Simulation summary

1. ordered Mo0.5W0.5O3 in P4mm, substitutional vanadium impurity at the Mo site, substitution level 1/4: PBE lattice constant a 5.302 Å, lattice constant c 4.096 Å, mean distance from the doped site to its 5 nearest neighbours 1.828 Å, change in volume per atom -0.407 %
2. MoCoSi(110) surface in F-43m, 3.9 Å thick: PBE net magnetic moment 0.07 μB/atom
3. WMoTe2S2, nanosheet: PBE electron affinity 3.67 eV
4. InAlO3 in Cm: MACE-MPA-0 (machine-learned potential) volume 11.8 Å³/atom
5. MoIrCuAl6(100) surface in I4mm, 6.0 Å thick: LDA mean distance to the nearest neighbour 2.472 Å, distance between the film's outermost nuclei 4.151 Å, shortest distance between two atoms 2.416 Å
6. In4GaSb2P3 in Cm: PBEsol mean distance from P to its 4 nearest neighbours 2.535 Å, mean distance from Sb to its 4 nearest neighbours 2.757 Å
7. ordered In0.25Ga0.75N in P3m1: LAK calculated widest gap near the Fermi level 1.391 eV, calculated gap between filled and empty levels 1.391 eV; vs experimental value: In0.25Ga0.75N (alloy, P63mc): band gap = 2.55 eV (film, 105 nm, 295 K, optical transmission)
8. wurtzite AlP in P63mc, (11-20) surface, 3.9 Å film: PBEsol surface energy 0.79 J/m2